Crystal; Space group; Functional; Result; lab value
SnGeS3; P21/c; MS2; cell volume per atom 25.9 Å³ per atom; volume = 24.47 Å³/atom (diffraction)
tongbaite (chrome carbide); -; r2SCAN; cell volume per atom 8.9 Å³ per atom; volume = 8.98 Å³/atom (diffraction)
alpha-Li2IrO3; C2/m; r2SCAN0; theoretical E_g^dir 2.75 eV; band gap = 0.34 eV (optical conductivity onset)
CaZn2P2; P-3m1; r2SCANh; "lattice parameter along the a axis 4.018 angstrom; c-axis lattice parameter 6.813 angstrom"; a = 4.038, c = 6.836 Å (diffraction)